Relaxed structures from a DFT study of Ir on Mo's site in MoSe2 (P63/mmc)

They can include metastable forms and reference structures, such as a clean host or a free molecule. Learned potentials proposed many of the starting structures, and made any amorphous part.

A periodic cell (IrMo37Se76, charge +1), relaxed in r2SCAN+rVV10 with forces of up to 0.11 eV/Å left:
114
Lattice="-11.5687 -8.5875 0 -13.2214 5.725 0 -6.6107 0 -13.0926" pbc="T T T"
Se -16.402 -7.7 -11.541
Se -24.811 -4.783 -11.483
Se -14.88 -4.776 -11.479
Se -21.561 -4.728 -11.501
Se -26.404 -1.913 -11.482
Se -23.142 -1.878 -11.48
Se -19.844 -1.904 -11.506
Se -16.551 -1.945 -11.488
Se -13.22 -1.907 -11.473
Se -9.905 -1.87 -11.489
Se -18.189 0.936 -11.477
Se -14.885 0.926 -11.48
Se -24.78 0.983 -11.484
Se -21.484 0.974 -11.481
Se -11.582 0.959 -11.507
Se -19.834 3.833 -11.48
Se -16.512 3.782 -11.484
Se -18.246 -4.873 -11.389
Se -8.215 1.056 -11.396
Ir -17.908 -6.839 -9.82
Mo -14.847 -6.712 -9.821
Mo -26.443 -3.828 -9.821
Mo -23.178 -3.794 -9.822
Mo -19.962 -3.776 -9.82
Mo -16.542 -3.834 -9.819
Mo -13.219 -3.819 -9.82
Mo -18.193 -0.983 -9.82
Mo -14.896 -0.982 -9.82
Mo -24.781 -0.922 -9.821
Mo -21.473 -0.934 -9.821
Mo -11.557 -0.93 -9.82
Mo -8.261 -0.931 -9.82
Mo -23.128 1.946 -9.821
Mo -19.829 1.921 -9.821
Mo -16.533 1.885 -9.82
Mo -13.231 1.885 -9.821
Mo -10.021 1.999 -9.821
Mo -18.143 4.774 -9.821
Se -18.246 -4.872 -8.248
Se -14.879 -4.777 -8.162
Se -11.558 -4.742 -8.157
Se -26.404 -1.913 -8.159
Se -23.142 -1.879 -8.162
Se -16.55 -1.944 -8.152
Se -13.219 -1.907 -8.168
Se -9.905 -1.869 -8.152
Se -18.189 0.937 -8.163
Se -14.884 0.926 -8.161
Se -21.483 0.974 -8.161
Se -8.215 1.058 -8.246
Se -19.833 3.833 -8.161
Se -16.511 3.783 -8.158
Se -13.242 3.805 -8.16
Se -16.4 -7.701 -8.101
Se -21.561 -4.728 -8.141
Se -19.845 -1.904 -8.136
Se -11.582 0.959 -8.134
Se -18.177 -6.68 -4.929
Se -14.873 -6.677 -4.929
Se -11.569 -6.677 -4.934
Se -23.141 -3.814 -4.934
Se -19.828 -3.817 -4.937
Se -16.529 -3.817 -4.934
Se -13.225 -3.814 -4.932
Se -9.917 -3.813 -4.933
Se -14.874 -0.952 -4.933
Se -11.571 -0.953 -4.932
Se -4.957 -0.953 -4.928
Se -21.485 -0.95 -4.935
Se -18.178 -0.95 -4.935
Se -8.265 -0.949 -4.934
Se -19.834 1.913 -4.932
Se -16.527 1.912 -4.931
Se -13.224 1.912 -4.932
Se -9.913 1.908 -4.935
Se -14.875 4.773 -4.93
Mo -13.219 -7.631 -3.273
Mo -21.484 -4.769 -3.279
Mo -18.179 -4.771 -3.273
Mo -14.875 -4.768 -3.271
Mo -11.57 -4.769 -3.276
Mo -8.265 -4.768 -3.274
Mo -23.137 -1.905 -3.276
Mo -19.831 -1.906 -3.279
Mo -16.528 -1.906 -3.276
Mo -13.223 -1.907 -3.272
Mo -9.917 -1.905 -3.274
Mo -6.613 -1.905 -3.273
Mo -18.181 0.958 -3.274
Mo -14.875 0.956 -3.273
Mo -11.569 0.957 -3.275
Mo -8.263 0.956 -3.272
Mo -4.957 0.956 -3.269
Mo -16.526 3.819 -3.27
Mo -13.223 3.82 -3.272
Se -14.87 -6.677 -1.612
Se -11.566 -6.676 -1.617
Se -23.134 -3.815 -1.618
Se -19.834 -3.814 -1.619
Se -16.53 -3.812 -1.615
Se -13.22 -3.815 -1.613
Se -9.92 -3.815 -1.614
Se -6.613 -3.814 -1.614
Se -21.481 -0.953 -1.618
Se -18.18 -0.952 -1.617
Se -14.876 -0.952 -1.615
Se -11.569 -0.95 -1.615
Se -8.265 -0.952 -1.614
Se -4.959 -0.954 -1.612
Se -16.527 1.91 -1.613
Se -13.222 1.911 -1.615
Se -9.917 1.913 -1.617
Se -6.611 1.911 -1.612
Se -14.873 4.777 -1.61

A periodic cell (IrMo37Se76, charge -2, atomic moments summing to 0.9 μB), relaxed in r2SCAN+rVV10:
114
Lattice="-11.5687 -8.5875 0 -13.2214 5.725 0 -6.6107 0 -13.0926" pbc="T T T"
Se -18.179 -4.535 -11.702
Se -21.501 -4.773 -11.504
Se -14.846 -4.751 -11.516
Se -24.798 -4.74 -11.48
Se -26.425 -1.897 -11.498
Se -23.13 -1.873 -11.494
Se -13.247 -1.869 -11.488
Se -9.955 -1.889 -11.468
Se -19.851 -1.808 -11.542
Se -16.528 -1.815 -11.545
Se -24.796 0.974 -11.484
Se -21.493 1.014 -11.477
Se -18.202 1.029 -11.485
Se -14.897 1.005 -11.49
Se -11.621 0.962 -11.483
Se -16.542 3.871 -11.474
Se -8.315 0.997 -11.372
Se -19.858 3.898 -11.409
Se -16.559 -7.505 -11.329
Mo -19.843 -3.733 -9.944
Mo -16.492 -3.733 -9.941
Mo -18.189 -0.906 -9.862
Mo -14.752 -6.61 -9.803
Mo -26.443 -3.79 -9.812
Mo -23.132 -3.781 -9.838
Mo -13.233 -3.777 -9.837
Mo -24.786 -0.945 -9.828
Mo -21.484 -0.902 -9.836
Mo -14.907 -0.9 -9.837
Mo -11.613 -0.938 -9.809
Mo -23.167 1.926 -9.813
Mo -13.252 1.937 -9.821
Mo -10.032 1.928 -9.796
Mo -19.849 1.951 -9.804
Mo -16.536 1.953 -9.821
Mo -18.117 4.803 -9.76
Mo -8.39 -0.953 -9.747
Ir -18.26 -7.307 -9.56
Se -18.175 -4.978 -8.496
Se -11.6 -4.759 -8.17
Se -21.441 -4.719 -8.206
Se -14.91 -4.701 -8.198
Se -23.12 -1.88 -8.175
Se -19.817 -1.901 -8.209
Se -16.561 -1.904 -8.206
Se -13.272 -1.881 -8.167
Se -21.498 0.982 -8.157
Se -18.19 0.98 -8.172
Se -14.903 0.983 -8.161
Se -13.205 3.851 -8.168
Se -16.379 -7.637 -8.059
Se -26.394 -1.89 -8.131
Se -10.009 -1.94 -8.119
Se -11.652 0.968 -8.136
Se -19.85 3.842 -8.135
Se -16.494 3.82 -8.127
Se -8.498 0.886 -8.004
Se -18.177 -6.682 -4.942
Se -14.866 -6.678 -4.932
Se -11.565 -6.676 -4.929
Se -23.135 -3.816 -4.93
Se -19.828 -3.821 -4.94
Se -16.527 -3.821 -4.943
Se -13.217 -3.817 -4.934
Se -9.915 -3.819 -4.929
Se -21.482 -0.957 -4.935
Se -18.178 -0.956 -4.94
Se -14.87 -0.956 -4.934
Se -11.568 -0.956 -4.928
Se -8.262 -0.96 -4.932
Se -4.952 -0.959 -4.935
Se -19.829 1.907 -4.936
Se -16.522 1.908 -4.932
Se -13.219 1.911 -4.928
Se -9.919 1.912 -4.928
Se -14.867 4.771 -4.928
Mo -13.216 -7.634 -3.269
Mo -21.482 -4.768 -3.269
Mo -18.176 -4.772 -3.277
Mo -14.872 -4.769 -3.277
Mo -11.567 -4.768 -3.265
Mo -8.258 -4.773 -3.276
Mo -23.134 -1.908 -3.271
Mo -19.829 -1.91 -3.277
Mo -16.526 -1.912 -3.279
Mo -13.22 -1.912 -3.27
Mo -9.913 -1.911 -3.269
Mo -6.605 -1.91 -3.274
Mo -18.176 0.953 -3.275
Mo -14.871 0.954 -3.271
Mo -11.568 0.955 -3.268
Mo -8.261 0.953 -3.277
Mo -4.955 0.952 -3.278
Mo -16.521 3.816 -3.271
Mo -13.217 3.818 -3.266
Se -14.872 -6.68 -1.613
Se -11.565 -6.678 -1.605
Se -23.134 -3.812 -1.605
Se -19.826 -3.817 -1.615
Se -16.525 -3.817 -1.616
Se -13.222 -3.819 -1.605
Se -9.909 -3.819 -1.607
Se -6.606 -3.817 -1.613
Se -21.481 -0.957 -1.611
Se -18.176 -0.956 -1.617
Se -14.876 -0.956 -1.616
Se -11.567 -0.956 -1.608
Se -8.258 -0.954 -1.614
Se -4.954 -0.954 -1.613
Se -16.524 1.907 -1.612
Se -13.22 1.909 -1.606
Se -9.911 1.909 -1.612
Se -6.607 1.907 -1.618
Se -14.871 4.773 -1.605

A periodic cell (IrMo17Se36, charge -2, atomic moments summing to 0.8 μB), relaxed in r2SCAN+rVV10 with forces of up to 0.15 eV/Å left:
54
Lattice="9.916 0 0 4.958 8.5875 0 0 0 13.0926" pbc="T T T"
Se 1.599 0.853 1.631
Se 4.91 0.942 1.601
Se 3.18 3.776 1.644
Se 6.505 3.817 1.613
Se 9.779 3.859 1.634
Se 4.888 6.626 1.617
Se 8.219 6.679 1.574
Se 11.504 6.689 1.595
Se 8.296 0.999 1.67
Mo 3.254 1.821 3.288
Mo 6.495 1.934 3.263
Ir 10.295 2.15 3.335
Mo 4.848 4.732 3.278
Mo 8.091 4.848 3.279
Mo 11.439 4.82 3.285
Mo 6.573 7.488 3.278
Mo 9.859 7.627 3.275
Mo 13.159 7.557 3.26
Se 8.383 1.046 4.76
Se 4.934 0.942 4.949
Se 3.188 3.783 4.923
Se 6.509 3.81 4.933
Se 4.878 6.634 4.932
Se 1.64 0.838 4.967
Se 9.786 3.903 4.961
Se 8.219 6.681 4.983
Se 11.52 6.709 4.952
Se 3.304 1.906 8.156
Se 6.613 1.898 8.15
Se 9.916 1.908 8.155
Se 4.955 4.766 8.163
Se 8.257 4.768 8.162
Se 11.565 4.768 8.155
Se 6.606 7.629 8.161
Se 9.918 7.635 8.161
Se 13.217 7.638 8.15
Mo 1.655 0.952 9.817
Mo 4.963 0.957 9.82
Mo 8.262 0.954 9.819
Mo 3.301 3.816 9.819
Mo 6.614 3.804 9.819
Mo 9.917 3.82 9.819
Mo 4.953 6.686 9.819
Mo 8.264 6.683 9.82
Mo 11.573 6.68 9.819
Se 3.301 1.905 11.482
Se 6.616 1.899 11.492
Se 9.917 1.907 11.48
Se 4.955 4.767 11.476
Se 8.258 4.767 11.477
Se 11.566 4.769 11.481
Se 6.606 7.632 11.479
Se 9.919 7.632 11.479
Se 13.216 7.638 11.487

A periodic cell (IrMo17Se36, charge -2, atomic moments summing to 0.8 μB), relaxed in r2SCAN+rVV10 with forces of up to 0.17 eV/Å left:
54
Lattice="9.916 0 0 4.958 8.5875 0 0 0 13.0926" pbc="T T T"
Se 5.061 0.913 1.533
Se 9.95 3.925 1.598
Se 5.013 6.581 1.61
Se 8.319 6.686 1.621
Se 11.601 6.683 1.617
Se 8.398 0.894 1.722
Se 1.667 0.957 1.698
Se 3.306 3.751 1.674
Se 6.669 3.771 1.659
Mo 3.517 1.783 3.28
Mo 6.6 1.821 3.301
Mo 4.992 4.716 3.296
Mo 8.322 4.806 3.311
Mo 11.563 4.806 3.302
Mo 6.631 7.521 3.273
Mo 13.286 7.468 3.295
Mo 9.969 7.677 3.292
Ir 9.726 2.226 3.354
Se 1.593 1 4.787
Se 8.354 0.886 4.904
Se 3.307 3.744 4.915
Se 6.66 3.776 4.941
Se 9.943 3.968 5.047
Se 5.021 6.592 4.968
Se 8.297 6.715 4.965
Se 11.602 6.691 4.977
Se 5.035 0.913 5.052
Se 3.305 1.9 8.184
Se 6.618 1.904 8.191
Se 9.921 1.911 8.191
Se 4.958 4.765 8.192
Se 8.261 4.776 8.195
Se 11.577 4.77 8.197
Se 6.609 7.637 8.185
Se 9.915 7.637 8.195
Se 13.228 7.635 8.187
Mo 1.66 0.952 9.854
Mo 4.959 0.96 9.854
Mo 8.276 0.952 9.852
Mo 3.313 3.808 9.854
Mo 6.614 3.818 9.852
Mo 9.921 3.824 9.853
Mo 4.961 6.682 9.852
Mo 8.259 6.69 9.854
Mo 11.579 6.687 9.851
Se 3.303 1.899 11.526
Se 6.62 1.905 11.515
Se 9.921 1.911 11.516
Se 4.96 4.766 11.517
Se 8.258 4.773 11.508
Se 11.576 4.771 11.509
Se 6.608 7.636 11.523
Se 9.919 7.634 11.513
Se 13.225 7.633 11.514

A periodic cell (IrMo17Se36, atomic moments summing to 0.8 μB), relaxed in r2SCAN+rVV10 with forces of up to 0.16 eV/Å left:
54
Lattice="9.916 0 0 4.958 8.5875 0 0 0 13.0926" pbc="T T T"
Se 1.595 0.884 1.585
Se 4.923 0.999 1.619
Se 3.215 3.809 1.628
Se 6.6 3.828 1.64
Se 9.846 3.954 1.589
Se 4.896 6.603 1.583
Se 8.233 6.724 1.575
Se 11.496 6.721 1.597
Se 8.361 0.933 1.711
Mo 6.534 7.517 3.239
Mo 3.233 1.9 3.261
Mo 6.594 1.91 3.279
Mo 4.892 4.744 3.276
Mo 11.462 4.819 3.284
Mo 8.249 4.876 3.301
Mo 13.188 7.511 3.272
Mo 9.853 7.683 3.273
Ir 9.716 2.292 3.364
Se 1.45 0.971 4.777
Se 8.291 0.929 4.882
Se 4.909 1.004 4.922
Se 3.218 3.801 4.922
Se 6.583 3.83 4.928
Se 4.913 6.62 4.943
Se 9.851 4.039 5.048
Se 11.508 6.732 4.955
Se 8.204 6.763 4.964
Se 3.284 1.907 8.169
Se 6.594 1.908 8.169
Se 9.898 1.912 8.171
Se 4.939 4.768 8.172
Se 8.24 4.778 8.175
Se 11.553 4.775 8.173
Se 6.591 7.638 8.172
Se 9.896 7.638 8.174
Se 13.205 7.636 8.172
Mo 1.639 0.961 9.831
Mo 4.944 0.963 9.828
Mo 8.252 0.961 9.829
Mo 3.291 3.818 9.829
Mo 6.597 3.82 9.829
Mo 9.902 3.826 9.828
Mo 4.946 6.683 9.829
Mo 8.248 6.691 9.832
Mo 11.556 6.688 9.829
Se 3.286 1.908 11.491
Se 6.595 1.907 11.489
Se 9.897 1.913 11.486
Se 4.939 4.767 11.487
Se 8.243 4.774 11.484
Se 11.552 4.774 11.485
Se 6.59 7.638 11.491
Se 9.9 7.64 11.487
Se 13.205 7.635 11.487

A periodic cell (IrMo17Se36, charge +2, net moment 1 μB), relaxed in HSE06:
54
Lattice="9.916 0 0 4.958 8.5875 0 0 0 13.0926" pbc="T T T"
Se 4.955 0.969 1.632
Se 3.298 3.808 1.636
Se 6.627 3.81 1.631
Se 9.915 3.915 1.606
Se 4.955 6.635 1.617
Se 8.274 6.696 1.603
Se 11.557 6.702 1.617
Se 1.574 0.952 1.702
Se 8.34 0.958 1.695
Mo 3.299 1.903 3.275
Mo 6.612 1.906 3.275
Ir 9.91 2.117 3.274
Mo 4.96 4.748 3.274
Mo 8.279 4.808 3.274
Mo 11.55 4.799 3.274
Mo 6.611 7.54 3.274
Mo 13.224 7.555 3.273
Mo 9.908 7.652 3.274
Se 1.574 0.951 4.848
Se 4.956 0.969 4.917
Se 8.34 0.956 4.852
Se 3.298 3.808 4.914
Se 6.627 3.81 4.917
Se 9.915 3.915 4.942
Se 4.955 6.634 4.929
Se 8.274 6.696 4.946
Se 11.559 6.702 4.931
Se 3.304 1.909 8.184
Se 6.612 1.909 8.184
Se 9.917 1.913 8.187
Se 4.958 4.772 8.188
Se 8.264 4.775 8.186
Se 11.57 4.775 8.186
Se 6.611 7.639 8.186
Se 9.916 7.638 8.187
Se 13.223 7.638 8.186
Mo 1.657 0.962 9.821
Mo 4.963 0.962 9.82
Mo 8.268 0.962 9.82
Mo 3.31 3.822 9.82
Mo 6.616 3.821 9.819
Mo 9.921 3.825 9.819
Mo 4.963 6.686 9.82
Mo 8.268 6.688 9.82
Mo 11.574 6.688 9.82
Se 3.305 1.91 11.456
Se 6.613 1.91 11.456
Se 9.916 1.913 11.453
Se 4.959 4.771 11.452
Se 8.264 4.775 11.453
Se 11.57 4.775 11.454
Se 6.611 7.638 11.455
Se 9.917 7.638 11.453
Se 13.222 7.637 11.455

A periodic cell (IrMo17Se36, net moment 1 μB), relaxed in HSE06:
54
Lattice="9.916 0 0 4.958 8.5875 0 0 0 13.0926" pbc="T T T"
Se 4.959 0.941 1.589
Se 9.916 3.962 1.577
Se 4.957 6.596 1.614
Se 8.265 6.701 1.616
Se 11.563 6.706 1.623
Se 1.54 0.964 1.745
Se 8.377 0.966 1.746
Se 3.285 3.784 1.652
Se 6.636 3.791 1.654
Mo 3.357 1.858 3.274
Mo 6.554 1.867 3.274
Ir 9.917 2.212 3.274
Mo 4.954 4.726 3.274
Mo 8.288 4.816 3.273
Mo 11.545 4.805 3.274
Mo 6.576 7.5 3.273
Mo 13.249 7.51 3.273
Mo 9.905 7.663 3.274
Se 1.541 0.963 4.803
Se 8.377 0.965 4.801
Se 3.285 3.784 4.896
Se 6.637 3.792 4.893
Se 4.957 6.595 4.932
Se 8.265 6.701 4.931
Se 11.565 6.707 4.925
Se 4.958 0.94 4.959
Se 9.915 3.962 4.97
Se 3.303 1.901 8.183
Se 6.613 1.9 8.183
Se 9.916 1.905 8.185
Se 4.958 4.761 8.184
Se 8.262 4.766 8.187
Se 11.571 4.767 8.186
Se 6.609 7.63 8.184
Se 9.916 7.63 8.186
Se 13.224 7.63 8.184
Mo 1.655 0.954 9.821
Mo 4.962 0.953 9.82
Mo 8.27 0.954 9.821
Mo 3.31 3.812 9.82
Mo 6.614 3.812 9.82
Mo 9.92 3.816 9.82
Mo 4.962 6.675 9.82
Mo 8.266 6.68 9.82
Mo 11.575 6.68 9.82
Se 3.304 1.901 11.458
Se 6.613 1.901 11.458
Se 9.916 1.905 11.457
Se 4.958 4.761 11.456
Se 8.261 4.766 11.454
Se 11.572 4.767 11.454
Se 6.609 7.629 11.456
Se 9.918 7.629 11.454
Se 13.224 7.628 11.456

A periodic cell (IrMo17Se36, charge -1), relaxed in HSE06:
54
Lattice="9.916 0 0 4.958 8.5875 0 0 0 13.0926" pbc="T T T"
Se 1.894 0.766 1.433
Se 4.992 0.92 1.624
Se 8.193 0.982 1.599
Se 8.354 6.559 1.64
Se 4.954 6.661 1.646
Se 3.2 3.808 1.687
Se 6.561 3.865 1.669
Se 11.573 6.629 1.665
Se 9.844 3.618 1.922
Ir 10.136 1.363 3.023
Mo 3.276 1.815 3.243
Mo 6.733 7.591 3.215
Mo 6.518 1.987 3.272
Mo 4.896 4.755 3.292
Mo 9.946 7.597 3.293
Mo 13.199 7.676 3.251
Mo 8.152 4.79 3.394
Mo 11.501 4.789 3.379
Se 8.377 1.157 4.748
Se 1.696 0.874 4.861
Se 4.956 0.934 4.911
Se 3.238 3.766 4.921
Se 4.972 6.722 4.86
Se 11.619 6.741 4.941
Se 6.504 3.831 4.97
Se 8.276 6.711 4.959
Se 9.849 4.044 5.142
Se 3.301 1.903 8.178
Se 6.607 1.905 8.177
Se 9.914 1.902 8.177
Se 4.947 4.771 8.175
Se 8.254 4.765 8.173
Se 11.564 4.769 8.17
Se 6.604 7.629 8.18
Se 9.915 7.629 8.176
Se 13.218 7.635 8.175
Mo 1.653 0.952 9.818
Mo 4.959 0.953 9.814
Mo 8.264 0.956 9.816
Mo 3.3 3.818 9.813
Mo 6.605 3.818 9.814
Mo 9.915 3.817 9.807
Mo 4.953 6.678 9.813
Mo 8.264 6.674 9.81
Mo 11.569 6.676 9.812
Se 3.306 1.908 11.448
Se 6.606 1.907 11.45
Se 8.261 4.762 11.448
Se 6.607 7.62 11.446
Se 9.912 7.625 11.448
Se 9.913 1.907 11.453
Se 4.948 4.768 11.451
Se 11.559 4.765 11.451
Se 13.215 7.63 11.452

A periodic cell (IrMo17Se36, charge -2, net moment 1 μB), relaxed in HSE06:
54
Lattice="9.916 0 0 4.958 8.5875 0 0 0 13.0926" pbc="T T T"
Se 1.884 0.776 1.452
Se 4.982 0.903 1.603
Se 8.147 0.954 1.571
Se 8.355 6.557 1.64
Se 11.558 6.634 1.631
Se 4.952 6.661 1.645
Se 3.22 3.802 1.692
Se 6.588 3.863 1.676
Se 9.886 3.571 1.969
Ir 10.057 1.279 3.015
Mo 3.323 1.819 3.241
Mo 6.727 7.585 3.216
Mo 13.169 7.658 3.243
Mo 6.494 1.957 3.261
Mo 4.912 4.764 3.289
Mo 9.948 7.598 3.292
Mo 8.19 4.796 3.397
Mo 11.527 4.861 3.381
Se 8.34 1.125 4.748
Se 1.698 0.902 4.839
Se 4.957 0.924 4.926
Se 3.262 3.755 4.907
Se 4.966 6.723 4.858
Se 6.525 3.826 4.955
Se 8.276 6.715 4.959
Se 11.613 6.76 4.974
Se 9.877 4.006 5.141
Se 3.304 1.9 8.174
Se 6.611 1.901 8.173
Se 9.917 1.899 8.172
Se 4.952 4.769 8.169
Se 8.26 4.761 8.164
Se 11.566 4.763 8.162
Se 6.607 7.625 8.175
Se 9.918 7.625 8.171
Se 13.223 7.631 8.172
Mo 1.657 0.949 9.815
Mo 4.963 0.949 9.811
Mo 8.267 0.953 9.814
Mo 3.304 3.816 9.81
Mo 6.61 3.815 9.811
Mo 9.918 3.814 9.803
Mo 4.958 6.675 9.811
Mo 8.266 6.668 9.807
Mo 11.573 6.671 9.808
Se 3.309 1.905 11.447
Se 6.61 1.904 11.449
Se 8.265 4.758 11.447
Se 11.562 4.761 11.449
Se 6.612 7.617 11.446
Se 9.916 7.62 11.445
Se 13.218 7.625 11.45
Se 9.917 1.904 11.452
Se 4.952 4.764 11.451

A periodic cell (IrMo17Se36, charge -3), relaxed in HSE06:
54
Lattice="9.916 0 0 4.958 8.5875 0 0 0 13.0926" pbc="T T T"
Se 1.862 0.862 1.514
Se 8.069 0.909 1.532
Se 4.966 0.894 1.577
Se 8.331 6.575 1.642
Se 11.522 6.591 1.63
Se 4.963 6.688 1.647
Se 3.271 3.839 1.683
Se 6.612 3.867 1.669
Se 9.906 3.53 2
Ir 9.929 1.192 3.021
Mo 6.73 7.62 3.227
Mo 13.113 7.627 3.234
Mo 3.424 1.907 3.25
Mo 6.467 1.952 3.251
Mo 4.944 4.791 3.289
Mo 9.931 7.595 3.294
Mo 8.208 4.801 3.393
Mo 11.575 4.826 3.383
Se 1.681 1.006 4.791
Se 8.256 1.064 4.766
Se 3.318 3.804 4.927
Se 6.553 3.829 4.947
Se 4.963 6.75 4.86
Se 4.965 0.916 4.956
Se 8.261 6.727 4.963
Se 11.59 6.727 4.974
Se 9.895 3.977 5.124
Se 3.304 1.908 8.176
Se 6.611 1.908 8.176
Se 9.914 1.905 8.17
Se 4.956 4.779 8.168
Se 8.261 4.767 8.163
Se 11.566 4.768 8.16
Se 6.607 7.633 8.177
Se 9.917 7.631 8.171
Se 13.222 7.636 8.172
Mo 1.655 0.958 9.818
Mo 4.963 0.957 9.815
Mo 8.267 0.957 9.819
Mo 3.304 3.825 9.814
Mo 6.612 3.821 9.816
Mo 9.919 3.821 9.807
Mo 4.959 6.683 9.817
Mo 8.266 6.673 9.811
Mo 11.573 6.673 9.81
Se 9.916 7.625 11.45
Se 3.308 1.913 11.453
Se 6.61 1.911 11.457
Se 9.916 1.91 11.459
Se 4.955 4.773 11.457
Se 8.265 4.765 11.455
Se 11.562 4.767 11.457
Se 6.614 7.629 11.455
Se 13.216 7.631 11.458

A periodic cell (IrMo17Se36, net moment 1 μB), relaxed in HSE06 with forces of up to 0.14 eV/Å left:
54
Lattice="9.916 0 0 4.958 8.5875 0 0 0 13.0926" pbc="T T T"
Se 1.833 0.817 1.51
Se 4.986 0.917 1.617
Se 6.545 3.847 1.634
Se 8.319 6.612 1.611
Se 4.954 6.68 1.641
Se 11.581 6.651 1.642
Se 8.261 1.015 1.673
Se 3.24 3.799 1.655
Se 9.846 3.669 1.815
Ir 10.164 1.551 3.157
Mo 6.702 7.601 3.24
Mo 3.297 1.829 3.259
Mo 6.512 1.975 3.273
Mo 4.907 4.764 3.275
Mo 8.136 4.799 3.317
Mo 11.53 4.774 3.307
Mo 9.939 7.593 3.277
Mo 13.21 7.655 3.266
Se 8.323 1.091 4.806
Se 1.739 0.865 4.918
Se 4.966 0.919 4.921
Se 3.255 3.782 4.903
Se 6.52 3.836 4.942
Se 4.966 6.707 4.88
Se 8.286 6.676 4.948
Se 11.597 6.692 4.923
Se 9.848 3.898 4.98
Se 3.3 1.9 8.184
Se 6.606 1.902 8.183
Se 9.912 1.898 8.184
Se 4.947 4.766 8.183
Se 8.255 4.761 8.182
Se 11.563 4.764 8.18
Se 6.605 7.624 8.186
Se 9.913 7.626 8.183
Se 13.216 7.629 8.181
Mo 1.653 0.95 9.821
Mo 4.958 0.95 9.818
Mo 8.263 0.952 9.82
Mo 3.301 3.814 9.819
Mo 6.606 3.815 9.819
Mo 9.915 3.812 9.816
Mo 4.953 6.676 9.819
Mo 8.264 6.673 9.818
Mo 11.569 6.675 9.819
Se 3.303 1.902 11.453
Se 6.605 1.902 11.454
Se 9.912 1.901 11.456
Se 4.948 4.765 11.455
Se 8.259 4.76 11.454
Se 11.559 4.762 11.456
Se 6.606 7.62 11.451
Se 9.912 7.624 11.453
Se 13.215 7.627 11.456

A periodic cell (IrMo17Se36, charge +3), relaxed in HSE06 with forces of up to 0.14 eV/Å left:
54
Lattice="9.916 0 0 4.958 8.5875 0 0 0 13.0926" pbc="T T T"
Se 4.956 0.955 1.638
Se 3.306 3.807 1.637
Se 6.612 3.812 1.633
Se 9.908 3.855 1.643
Se 4.96 6.662 1.625
Se 8.275 6.684 1.605
Se 11.561 6.682 1.627
Se 1.618 0.945 1.683
Se 8.304 0.96 1.675
Mo 3.307 1.901 3.284
Mo 6.601 1.903 3.282
Ir 9.915 1.992 3.286
Mo 4.956 4.763 3.277
Mo 8.252 4.804 3.28
Mo 11.564 4.783 3.278
Mo 6.627 7.565 3.276
Mo 9.908 7.634 3.28
Mo 13.214 7.589 3.273
Se 1.62 0.94 4.886
Se 4.957 0.956 4.925
Se 8.3 0.952 4.885
Se 3.306 3.815 4.922
Se 6.613 3.815 4.926
Se 9.909 3.859 4.916
Se 4.956 6.658 4.928
Se 11.564 6.687 4.928
Se 8.272 6.686 4.953
Se 3.305 1.902 8.184
Se 6.611 1.901 8.182
Se 9.917 1.906 8.185
Se 4.958 4.771 8.186
Se 8.266 4.77 8.182
Se 11.567 4.769 8.181
Se 6.612 7.633 8.182
Se 9.914 7.633 8.184
Se 13.222 7.633 8.181
Mo 1.658 0.957 9.817
Mo 4.963 0.955 9.818
Mo 8.268 0.958 9.814
Mo 3.309 3.818 9.813
Mo 6.619 3.817 9.811
Mo 9.921 3.82 9.812
Mo 4.963 6.686 9.816
Mo 8.267 6.684 9.815
Mo 11.573 6.683 9.812
Se 3.304 1.906 11.449
Se 6.612 1.907 11.448
Se 9.915 1.909 11.445
Se 4.959 4.768 11.441
Se 8.264 4.77 11.445
Se 11.568 4.772 11.445
Se 6.611 7.635 11.448
Se 9.917 7.63 11.446
Se 13.217 7.635 11.445

A periodic cell (IrMo17Se36, charge +3), relaxed in HSE06:
54
Lattice="9.916 0 0 4.958 8.5875 0 0 0 13.0926" pbc="T T T"
Se 4.955 0.958 1.639
Se 3.298 3.802 1.637
Se 6.628 3.805 1.633
Se 9.916 3.91 1.613
Se 4.954 6.626 1.621
Se 8.275 6.689 1.603
Se 11.559 6.694 1.62
Se 1.573 0.942 1.707
Se 8.338 0.949 1.699
Mo 3.295 1.898 3.276
Mo 6.616 1.902 3.276
Ir 9.908 2.111 3.277
Mo 4.961 4.739 3.276
Mo 8.274 4.804 3.276
Mo 11.555 4.794 3.277
Mo 6.612 7.529 3.276
Mo 13.222 7.547 3.276
Mo 9.909 7.64 3.277
Se 1.574 0.942 4.846
Se 8.336 0.95 4.854
Se 4.955 0.96 4.914
Se 3.298 3.803 4.916
Se 6.626 3.806 4.919
Se 9.914 3.912 4.942
Se 4.953 6.628 4.931
Se 8.274 6.691 4.95
Se 11.559 6.697 4.934
Se 3.304 1.905 8.187
Se 6.611 1.904 8.187
Se 9.916 1.906 8.19
Se 4.957 4.766 8.19
Se 8.262 4.769 8.19
Se 11.569 4.769 8.19
Se 6.609 7.631 8.188
Se 9.916 7.631 8.19
Se 13.221 7.631 8.189
Mo 1.657 0.955 9.818
Mo 4.963 0.957 9.817
Mo 8.27 0.956 9.818
Mo 3.311 3.816 9.817
Mo 6.616 3.815 9.817
Mo 9.921 3.818 9.817
Mo 4.963 6.679 9.817
Mo 8.268 6.681 9.818
Mo 11.575 6.681 9.818
Se 3.306 1.903 11.447
Se 6.611 1.902 11.447
Se 9.917 1.904 11.445
Se 4.958 4.764 11.445
Se 8.263 4.766 11.445
Se 11.57 4.766 11.446
Se 6.611 7.629 11.447
Se 9.917 7.63 11.445
Se 13.223 7.628 11.446
